First-principles data

[HSE06@PBE] tetragonal ordered Mg0.25Cd0.5Zn0.25Se (space group I-4, #82): calculated direct band gap = 1.944 eV
[revPBE] tetragonal Sc2InN3 (space group I4/mmm, #139): calculated direct band gap = 0.632 eV
[HSE06@PBE] tetragonal NaZnAs (space group P4/nmm, #129), biaxially strained by +2.25% in the (001) plane: calculated direct band gap = 1.079 eV
[r2SCAN] greenockite (CdS): calculated direct band gap = 1.619 eV [measured: band gap 2.42 eV (wurtzite, at Γ)]
[GFN1-xTB (tight binding)] HfTi3O8 (space group Immm), +2% uniaxial strain along [010]: calculated direct band gap = 1.500 eV
[PBE0@PBE] MgCdAlGa3O8 (space group R3m): calculated direct band gap = 4.904 eV
[GW (G0W0@PBE)] trigonal ordered In0.5Al0.5Se0.5Te0.5 (space group P3m1, #156), biaxially strained by +1.6% in the (0001) plane: calculated direct band gap = 0.857 eV
[PBE0@PBE] monoclinic ordered Cd0.25Mg0.75O (space group Cm, #8), +1.8% shear deformation between [010] and [001]: calculated direct band gap = 3.963 eV
[PBE] trigonal PbMg2SSe2 (space group P-3m1, #164): calculated direct band gap = 1.544 eV
[HSE06] monoclinic TiO2 (space group P2_1/c, #14), in the HfO2 lattice (remark: doubtful: a control may not isolate what it is meant to, or may not be quite as described): calculated direct band gap = 4.258 eV [measured: unstrained TiO2 (anatase, I41/amd): smallest direct gap 3.98 eV (experiment quoted from earlier work)]
[HSE06] ScAl5N6 (space group C2/m), +2% uniaxial strain along [010]: calculated direct band gap = 4.417 eV
[r2SCAN] rhombohedral ordered Si0.5Ge0.3Sn0.2 (space group R3m, #160), +1.2% [0001] uniaxial strain (remark: doubtful: the gap is so narrow that the bands may be crossed or inverted): calculated direct band gap = 0.055 eV
[B3PW91] BaK2S2 (space group P-3m1): calculated direct band gap = 4.354 eV
[PBEsol] ZrSi3O8 (space group P-4m2): calculated direct band gap = 3.332 eV
[r2SCAN] HfGe4SiN8 (space group R3m), +1.6% biaxial strain in the (10-10) plane: calculated direct band gap = 2.062 eV
[HSE03] orthorhombic Ba2SrTi3O9 (space group Cmmm, #65): calculated direct band gap = 3.106 eV
[RPBE] PbSnO3 (space group Pm-3m), at 10 GPa: calculated direct band gap = 2.098 eV [measured: PbSnO3 (Fd-3m) at ambient pressure: band gap 2.8 eV (powder, UV-vis diffuse reflectance)]
[HSE06@PBE] trigonal ordered In0.5Ga0.5P (space group P3m1, #156), biaxially strained by -1.6% in the (0001) plane: calculated direct band gap = 1.536 eV [measured: unstrained In0.5Ga0.5P (alloy, F-43m): band gap 1.9 eV (298 K, direct, random alloy (disordered Ga/In))]
[LDA] tetragonal Zn3SeTe2 (space group I-4m2, #119), [001] axis strained by +2.4%, remaining dimensions unchanged: calculated direct band gap = 0.780 eV
[PW91] orthorhombic GeTi3O8 (space group Pmmm, #47), in the GeSn3O8 lattice: calculated direct band gap = 0.585 eV
[r2SCAN] rock-salt KCl: calculated direct band gap = 5.834 eV [measured: band gap 8.5 eV (rock-salt, approximate)]
[PBEsol] rhombohedral H2PbMoO6 (space group R-3, #148): calculated direct band gap = 1.081 eV
[rev-vdW-DF2] orthorhombic Rb2Pd3Se4 (space group Fddd, #70): calculated direct band gap = 0.870 eV
[WC] orthorhombic SnSrZr2O6 (space group Cmmm, #65): calculated direct band gap = 2.368 eV
[HSE06@PBE] wurtzite AlSb (space group P63mc), +1.5% shear strain between [11-20] and [0001]: calculated direct band gap = 1.500 eV [measured: unstrained AlSb (phase not stated): smallest direct gap 2.3 eV (298 K, at zone centre)]
[HSE06@PBE] monoclinic Mg3Cd4SeTe6 (space group Cm, #8), biaxially strained by -1% in the (001) plane: calculated direct band gap = 2.014 eV
[AM05] monoclinic TaSbO5 (space group Pm, #6): calculated direct band gap = 1.729 eV
[HSE06@PBE] Al3GaO6 (space group Cm): calculated direct band gap = 5.976 eV [measured: Al3GaO6 (alloy, R-3c): band gap 7.88 eV (film, XPS energy-loss onset)]
[r2SCAN+D3(BJ)] trigonal ordered AlAs0.5Sb0.5 (space group P3m1, #156), biaxially strained by -3% in the (0001) plane, cell otherwise fixed: calculated direct band gap = 1.095 eV
[r2SCAN] stishovite (SiO2) (space group P42/mnm): calculated direct band gap = 6.514 eV [measured: optical gap 8.75 eV (single crystal, 290 K, optical absorption threshold)]
[HSE06@PBE] spinel CdIn2O4 (space group Fd-3m, #227): calculated direct band gap = 2.344 eV
[HSE06@PBE] tetragonal InAlO3 (space group I4/mcm, #140): calculated direct band gap = 2.108 eV